Q: What does DFT-PBE give for a 2D form of W₂SeTe₃ (+3% uniaxial strain in its plane, at right angles to a shortest lattice vector, other dimensions held)?
A: The lowest optical phonon at the zone centre (negative if imaginary) is 69.94 cm⁻¹.

Task: estimate the DFT-PBE result for GaP.
Answer: volume 21.3 Å³/atom
Experiment gives it a volume of 20.24 Å³/atom (diffraction).

Task: estimate the PBE+U result for CaCrMnO4 [Pmn21].
Answer: lattice constant a 11.17 Å, lattice constant b 5.341 Å and lattice constant c 5.837 Å

Task: estimate the HSE06@PBE result for PtLi₈O₆ [R3̄] (at 5 GPa).
Answer: calculated band gap 4.10 eV